LDA run on TiAl (titanium aluminide) in R3̄m finished: N(E) within ~0.2 eV of E_F = 1.055 states/eV per atom, ⟨v_F⟩ = 3.003 10⁵ m/s, relative energy E_rel (reference: P6̄m2 structure) = 61.01 meV per atom
r2SCAN run on SnSi4C in P3m1 finished: lattice parameter along the a axis = 3.722 Å, cell parameter along the c axis = 9.391 Å, volumetric mass density = 3.583 g/cm³, ⟨d_NN⟩ = 2.189 Å, shortest Si–neighbor distance in the first coordination shell = 1.908 Å, distance from silicon to the furthest atom in its first coordination sphere = 2.567 Å
optB88-vdW run on IrWO₄ in Cmmm finished: calculated bandgap = 0.00 eV
rVV10 run on SnGeS2 in Pmc21 finished: electron band mass = 0.31 m_e
PET-OMat-S (machine-learned potential) run on cubic double perovskite strontium gallium tantalate, +2% equibiaxial strain in (110) finished: strain energy E_s = 9.377 meV per atom, average of the two in-plane principal stresses (tension taken as positive) = 5.723 GPa
PET-MAD-S 1.6 (machine-learned potential) run on InS (indium monosulfide) in P6₃/mmc, pressurized to 1.5 GPa (remark: doubtful: it includes the strain energy of another functional's geometry) finished: enthalpy relative to the C2/m phase = 272.8 meV per atom
PBE run on ScInCu₂O₄ in P3̄m1 finished: minimum optical phonon frequency ω_min at the Γ point (imaginary modes negative) = 45.03 1/cm
vdW-DF2 run on VOCl in Pmmn, -2.4% biaxial strain in the (001) plane finished: net magnetic moment μ = 0.67 μ_B/atom
PBE run on Al2NP in R3m, -1.5% biaxial strain in the (0001) plane finished: lattice parameter along the a axis = 3.431 Å, cell parameter along the c axis = 17.62 Å, volumetric mass density = 2.744 g/cm³, ⟨d_NN⟩ = 2.032 Å, shortest N–neighbor distance in the first coordination shell = 1.913 Å, distance from nitrogen to the furthest atom in its first coordination sphere = 2.051 Å
PBE+U run on SnNiCaO₄ in Pnma finished: net magnetic moment μ = 0.29 μ_B/atom
PBE run on ordered In₀.₅Ga₀.₅P₀.₅As₀.₅ in R3m finished: mean atomic volume = 25.1 Å3/atom
PBE run on Li₂GeTeO₆ in R3, +1% equibiaxial strain in (0001) finished: (0001) out-of-plane strain = -0.586 %
PBEsol run on CdMg4O5 in Cm finished: volumetric mass density = 3.796 g/cm³, ⟨d_NN⟩ = 1.994 Å, lattice parameter along the a axis = 10.96 Å, cell length b = 3.290 Å, cell parameter along the c axis = 8.100 Å, angle between the a and c axes of the conventional cell = 119.8 °
revPBE run on ZrSiO₄ (zirconium silicate) in Cmmm finished: mean atomic volume = 10.7 Å3/atom; vs measured: ZrSiO4 (I41/amd): volume 10.88 Å³/atom (diffraction)
PET-OMAD-S (machine-learned potential) run on ordered CdS₀.₅Se₀.₅ in P4/mmm finished: mean atomic volume = 21.1 Å3/atom
revPBE run on GeHf3O8 in Amm2 (remark: doubtful: it includes the strain energy of another functional's geometry) finished: energy relative to the ordered Pmmm structure = -5.883 meV per atom
PET-OMAD-S (machine-learned potential) run on KCd4P3 in R-3m, -1.5% biaxial strain in the (0001) plane (remark: without LO-TO splitting) finished: ω_max(Γ) = 281 1/cm
MACE-MPA-0 (machine-learned potential) run on Pt₂TiZn in Fm3̄m finished: mean atomic volume = 15.3 Å3/atom
PBE run on SnTiSSe₃, free-standing 2D crystal, +2% uniaxial strain along the shortest lattice vector (remark: doubtful) finished: strain energy E_s = 2.912 meV per atom
PET-OMat-S (machine-learned potential) run on Ni₆FeMn in P4/mmm, ε_biax = -3.6% in the (001) plane, all other strains zero finished: strain energy E_s = 36.35 meV per atom, average of the two in-plane principal stresses (tension taken as positive) = -15.61 GPa
HSE06 run on Bi₂Se₃ (bismuth selenide), free-standing 2D crystal finished: calculated lowest direct bandgap = 1.795 eV
PBEsol run on ZrFe₂BaO₆ in P4/mmm finished: net magnetic moment μ = 0.51 μ_B/atom
WC run on PdCuSn2 in Pnnm (remark: without LO-TO splitting) finished: ω_max(Γ) = 231 1/cm
AM05 run on SnPtS4 in P-3m1 finished: electron band mass = 0.40 m_e
vdW-DF run on GaTaSe4 in Cmmm finished: N(E) within ~0.2 eV of E_F = 0.187 states/eV per atom
LDA run on A15 AuTi₃, +1.6% equibiaxial strain in (001) finished: N(E) within ~0.2 eV of E_F = 1.052 states/eV per atom
PBE run on Cd3MgS3Se in P3m1 finished: calculated bandgap = 1.36 eV
PBE run on CuO (cupric oxide), free-standing 2D crystal finished: WF = 4.87 eV
PBEsol run on Co2PtIrSi4 in Pm, on the lattice of Co2PtNiSi4 finished: ⟨d_NN⟩ = 2.264 Å, mean Ir-site bond distance (CN = 10) = 2.556 Å
revPBE run on Zr₃Si₃N₈ in P6̄, ε_biax = +1.6% in the (0001) plane, all other strains zero finished: calculated lowest direct bandgap = 2.156 eV
PBEsol run on quartz (silica) in P3₂21, under uniaxial strain of +3% in the [11̄00] direction finished: mean atomic volume = 13.2 Å3/atom; vs measured: unstrained SiO2 (P3221): volume 12.58 Å³/atom (298 K, diffraction)
PBEsol run on Ti₂La₃N₃O₄ in I4̄m2 finished: directional harmonic mean hole mass ⟨1/m_h*⟩⁻¹ = 0.566 m_e